monoclinic tungsten dioxide
functional: LAK
cell volume per atom: 11.4 Å^3/atom
measured: volume 11.09 Å³/atom (diffraction)

BaAl4Se7 [Pc, no. 7]
functional: HSEsol
cell volume per atom: 25.9 Å^3/atom
measured: volume 25.32 Å³/atom (93 K, diffraction)